CsMoSeO6 (P312); r²SCAN; volume per atom: 17 Å3/atom
AlIrNiGa (F-43m); r²SCAN; volume per atom: 13 Å3/atom
Rb3K2AgSb2 (R-3m); r2SCAN+SOC; volume per atom: 39 Å3/atom
WGaP (C2), +1.5% biaxial strain in the (001) plane; MACE-MPA-0 (machine-learned potential); volume per atom: 15 Å3/atom
CIN (R3m); r2SCAN+D4; volume per atom: 26 Å3/atom
Pt4Ni2Pd3 (Immm); MACE-MPA-0 (machine-learned potential); volume per atom: 15 Å3/atom
HfZrPt2Pd4 (P4/mmm), +1.6% isotropic strain within the (110) plane; MACE-MPA-0 (machine-learned potential); volume per atom: 17 Å3/atom
ZrTe2 (P63mc); rev-vdW-DF2; volume per atom: 31 Å3/atom
Zn2Hg2STe3 (R3m); SevenNet-l3i5 (machine-learned potential); volume per atom: 31 Å3/atom
SrIr2B2 (Fddd), +4.5% isotropic strain within the (001) plane; PET-OMAD-S (machine-learned potential); volume per atom: 16 Å3/atom [experiment: unstrained SrIr2B2 (Fddd): volume 15.19 Å³/atom (diffraction)]
Fe3Pd (Immm); GGA-PBEsol; volume per atom: 12 Å3/atom [experiment: Fe3Pd (Pm-3m): volume 13.91 Å³/atom (diffraction)]
NaMoTl2F6 (Fm-3m); MACE-MPA-0 (machine-learned potential); volume per atom: 18 Å3/atom [experiment: volume 16.17 Å³/atom (diffraction)]
TiMnO4 (P21/c), +2% isotropic strain within the (001) plane; r²SCAN; volume per atom: 10 Å3/atom
C38H52N2Se2 (P-1); rVV10; volume per atom: 9 Å3/atom
TaCoAl (P-62m); GGA-PBEsol; volume per atom: 14 Å3/atom
Co3Pt5 (P4/mmm); SCAN+rVV10; volume per atom: 13 Å3/atom
CdSnSSe (Pmm2), at 4 GPa; rVV10; volume per atom: 23 Å3/atom
TiWNiSi3 (Amm2); MACE-MPA-0 (machine-learned potential) (remark: doubtful: it relaxed to a cell whose proportions differ from the given one's by over 8%); volume per atom: 14 Å3/atom
Y2WMoGe2C (Cm); GGA-PBEsol; volume per atom: 18 Å3/atom
Sr2Bi2O7 (C2/m); r²SCAN; volume per atom: 20 Å3/atom
Ti2Se3Te (P-6m2); r2SCAN+D3(BJ); volume per atom: 23 Å3/atom
ZrAuGa (P63/mmc); GGA-PBEsol; volume per atom: 18 Å3/atom
YScGa2N4 (R3m); r²SCAN; volume per atom: 11 Å3/atom
LiAg4 (Immm); HSE12; volume per atom: 17 Å3/atom
Cu5Al4 (I4/mmm); MACE-MPA-0 (machine-learned potential); volume per atom: 13 Å3/atom
C7H9NO2S (P1); HSE06+D3; volume per atom: 10 Å3/atom [experiment: volume 10.14 Å³/atom (295 K, diffraction)]
Ca3LaSe4 (Cmmm); r²SCAN; volume per atom: 27 Å3/atom
L12 Fe3Ge, -1% strain applied along the [001] axis; r²SCAN (remark: doubtful); volume per atom: 12 Å3/atom [experiment: unstrained Fe3Ge (P63/mmc): volume 12.21 Å³/atom (diffraction)]
MgMnRu2 (R-3m), -1.5% isotropic strain within the (0001) plane; GGA-PBEsol; volume per atom: 13 Å3/atom
CsRbV2N4 (F-43m); GGA-PBEsol; volume per atom: 18 Å3/atom
WSSe (R3m); PET-MAD-S 1.6+D3(BJ) (machine-learned potential); volume per atom: 19 Å3/atom
rock-salt VN (Fm-3m); r2SCAN-L; volume per atom: 9 Å3/atom [experiment: volume 8.82 Å³/atom (293 K, diffraction)]